| Formula | Space group | Case | lab value | Method | Result |
|---|---|---|---|---|---|
| PdNiSi2 | Pmc21 | uniaxial strain ε = +2% along [001] | - | DFT (PBE) | density of states N(E) averaged over approximately EF ± 0.2 eV 0.291 states/eV per atom |
| GaB3N2Sb2 | Pmm2 | - | - | r2SCAN meta-GGA | density of states N(E) averaged over approximately EF ± 0.2 eV 0.097 states/eV per atom |
| TiNb2CN2 | P3m1 | - | - | r2SCAN meta-GGA | density of states N(E) averaged over approximately EF ± 0.2 eV 0.435 states/eV per atom |
| L10 FePt | P4/mmm | - | ordered moment 2.8 μB (for Fe, by neutron diffraction, on a bulk sample) | revPBE | density of states N(E) averaged over approximately EF ± 0.2 eV 0.618 states/eV per atom; Fermi-surface average of vF 5.361 10⁵ m/s; spin polarization near the Fermi level -36.97 %; largest local magnetic moment (spin contribution) 2.928 Bohr magnetons |